Calculated properties

Formula, Space group, Case, Method, Remark, Result, lab value
monoclinic S2Te2WZr, Pm, [010] axis strained uniaxially by +0.8%, optB88-vdW, -, calculated band gap 0.00 eV, -
hexagonal BaCu, P6_3/mmc, -, PBE+SOC, -, formation energy -0.08 eV/atom, -
LiNbO3-type magnesium metasilicate, -, (0001)-plane biaxial strain: +1.2%, GGA-PBE, without LO-TO splitting, highest zone-center phonon frequency 791 cm-1, "unstrained MgSiO3 (R-3): highest zone-centre phonon = 802 cm⁻¹ (powder, 293 K, Raman spectroscopy)"
monoclinic ordered Sn0.5Si1.5GeC, Pm, under 20 GPa, LAK, -, density of states within about 0.2 eV of the Fermi level 0.163 states/eV per atom, -
rhombohedral ordered Hg0.5Cd0.5S0.5Te0.5, R3m, (10-10)-plane biaxial strain: +1.5%, GGA-PBEsol, -, lattice constant a 4.321 Å; lattice constant c 21.79 Å; density 6.582 g/cm³; mean distance to the nearest neighbour 2.620 Å; shortest distance from Te to its first shell of neighbours 2.773 Å; longest distance from Te to its first shell of neighbours 2.832 Å, -
trigonal Cr2HfN4W, P3m1, (0001)-plane biaxial strain: -1%, GGA-PBE, doubtful, density of states within about 0.4 eV of the Fermi level 0.520 states/eV per atom, -
rhombohedral Cu3Mg4O7, R-3m, -, SevenNet-l3i5 (machine-learned potential), -, volume 9.6 Å³/atom, -
NiSi2, Fm-3m, at 8 GPa, GFN1-xTB (tight binding), -, lowest optical phonon at the zone centre (negative if imaginary) 213.8 cm⁻¹, -
EuNd2S4, I-42d, -, PBE+U, -, lattice constant a 8.673 Å; lattice constant c 8.652 Å, -
NbSTe, P-6m2, P-6m2 order with 30% unlike pairs, r²SCAN, doubtful, density of states within about 0.4 eV of the Fermi level 0.831 states/eV per atom, -
ScAlN2, P4/mmm, -2.4% biaxial strain in the (100) plane, GGA-PBEsol, -, "energy relative to the unstrained cell 20.52 meV/atom; mean in-plane stress, positive in tension -14.05 GPa", -
ordered SnS1.5Se0.5, -, freestanding sheet, GGA-PBEsol, -, hole mass (harmonic mean over directions) 0.443 m_e, -
trigonal ordered Hf0.5Ti0.5N, P-3m1, -, r²SCAN, -, density 9.988 g/cm³; mean distance to the nearest neighbour 2.188 Å; lattice constant a 3.043 Å; lattice constant c 10.55 Å; mean distance from the Ti site to its 6 nearest neighbours 2.169 Å, -
rhombohedral ordered Ga0.5Al0.5As0.5Sb0.5, R3m, (0001)-plane biaxial strain: -2%, GGA-PBE, -, lowest optical phonon at the zone centre (negative if imaginary) 54.95 cm⁻¹, -
tetragonal O2SSnSr, P4/mmm, under 3 GPa, GGA-PBEsol, -, volume 16.5 Å³/atom, -
rhombohedral sodium yttrium fluoride (NaYF4), R-3m, -, r²SCAN, doubtful: it includes the strain energy of another functional's geometry, formation energy -3.97 eV/atom, "NaYF4 (alloy, P-6): formation enthalpy = -2311 kJ/mol (298 K, oxide melt solution calorimetry)"
ThFe2, Fd-3m, no spin, WC, doubtful: it includes the strain energy of another functional's geometry, energy relative to the ferromagnetic start 108.8 meV per Fe atom, -
RbAgO, P4/nmm, -, r²SCAN, doubtful, hole mass (harmonic mean over directions) 2.540 m_e, -
GeCO4, Cc, -, r²SCANh, -, calculated smallest direct gap 5.236 eV, -
monoclinic ordered Sc0.75Al0.25N, P2/c, -, GGA-PBE, -, calculated band gap 0.35 eV, -
trigonal MoS4V, P-3m1, [1-100] axis strained uniaxially by -1%, PBE+D3(BJ), -, mean transverse strain 0.194 %, -
C, Fd-3m, +2% biaxial strain in the (001) plane, GGA-PBEsol, -, lowest optical phonon at the zone centre (negative if imaginary) 1255 cm⁻¹, -
ilmenite potassium metaantimonate, -, -, CHGNet 0.3.0 (machine-learned potential), -, volume 16.1 Å³/atom, volume = 15.11 Å³/atom (diffraction)
cubic BiO6Sr2Ti, Fm-3m, -, GGA-PBEsol, -, volume 13.9 Å³/atom, -
monoclinic Ge2S5Sb2, Cm, (001)-plane biaxial strain: -1%, GGA-PBEsol, -, volume 22.0 Å³/atom, -
cubic GdHgMgPt, F-43m, -, MACE-MPA-0 (machine-learned potential), -, volume 21.4 Å³/atom, -
cubic Al2Ba, Fd-3m, -, GGA-PBEsol, -, formation energy -0.26 eV/atom, -
tetragonal magnesium peroxide (MgO2), P4_2/mnm, -, PW91, -, density of states within about 0.2 eV of the Fermi level 1.653 states/eV per atom, -
tetragonal Al9Ti2W, P4/mmm, -, EAM (force field), -, lowest optical phonon at the zone centre (negative if imaginary) 68.89 cm⁻¹, -
rhombohedral ordered Sc0.8In0.2N, R-3m, -, LDA, -, mean electron effective mass 0.37 m_e, -
orthorhombic Ni3Pd, Pmmm, -, EAM (force field), -, volume 12.0 Å³/atom, -
Zr3Ge3N8, R3, -, GGA-PBE, -, mean electron effective mass 0.36 m_e, -